We ran G0W0@r²SCAN on CdAlAsSe [R3m, rhombohedral] and found that its calculated E_g^QP (G₀W₀) is 2.33 eV.
We ran G0W0@r²SCAN on Sc₂TeO₆ [P321, trigonal] and found that its calculated E_g^QP (G₀W₀) is 5.74 eV.
We ran G0W0@r²SCAN on melilite-type Sr₂MgSi₂O₇ and found that its calculated E_g^QP (G₀W₀) is 7.78 eV. When Sr2MgSi2O7 (P-421m) is measured, the optical gap is 7.29 eV (powder, 10 K, host exciton peak in synchrotron VUV excitation spectrum).
When Mg₃CdS₄ [P4̄3m, cubic] is calculated with G0W0@r²SCAN, the calculated E_g^QP (G₀W₀) is 4.55 eV.
We ran G0W0@r²SCAN on AlGeTe [R3̄m, rhombohedral] and found that its calculated E_g^QP (G₀W₀) is 1.31 eV.
When CdAsO₂Cl [P2₁/m, monoclinic] is calculated with G0W0@r²SCAN, the calculated E_g^QP (G₀W₀) is 4.54 eV.
We ran G0W0@r²SCAN on PbCN₂ [Pnma, orthorhombic] and found that its calculated E_g^QP (G₀W₀) is 2.95 eV.
When ilmenite NaBiO3 [R-3] is calculated with G0W0@r²SCAN, the calculated E_g^QP (G₀W₀) is 3.03 eV. In the lab, NaBiO3 (R-3) shows a band gap of 2.53 eV.